Computed values

1. InAlN2 [R3m], +0.5% biaxial strain in the (0001) plane: GGA-PBEsol (0001) out-of-plane strain -0.258 %
2. beta′-AuZn, +1.6% (001) biaxial strain, out-of-plane dimension fixed: PBE+SOC calculated bandgap 0.00 eV; vs experiment: unstrained AuZn (CsCl type, Pm-3m): band gap 0 eV (a metal, no gap)
3. trigonal trimagnesium diantimonide, +1% [11-20] uniaxial strain: MACE-MPA-0 (machine-learned potential) mean atomic volume 27.0 Å3/atom; vs experiment: unstrained Mg3Sb2 (P-3m1): volume 26.18 Å³/atom (diffraction)
4. LiPd [P-6m2]: GGA-PBE density of states within about 0.2 eV of the Fermi energy 0.320 states/eV per atom, mean carrier speed at the Fermi energy 7.379 10⁵ m/s
5. HfWVC<sub>3</sub> [P3m1]: GGA-PBEsol min. optical phonon freq. at Γ (imag. as negative) 101.4 cm⁻¹
6. hexagonal close-packed osmium, at 6 GPa: r²SCAN electron-phonon resistivity at 300 K 6.8 μΩ·cm; vs experiment: Os (hcp, P63/mmc) at ambient pressure: resistivity 9.5 μΩ cm (273 K)
7. Ti2C [R-3m]: GGA-PBEsol ρ<sub>0λ</sub> within the basal plane 10.33 10⁻¹⁶ Ω m², ρλ along the c-axis 20.14 10⁻¹⁶ Ω m²
8. Li2O [Fm-3m]: GGA-PBEsol incompressibility 84 GPa; vs experiment: bulk modulus 90 GPa (anti-fluorite)